orthorhombic iron(III) oxide-hydroxide [#29] by r²SCAN+rVV10 => average volume per atom 7.8 Å^3/atom [experiment: FeO(OH) (Cmc21): volume = 9.32 Å³/atom (diffraction)]
tetragonal RbLiCu2S3 [#131] by r²SCAN => average volume per atom 19.9 Å^3/atom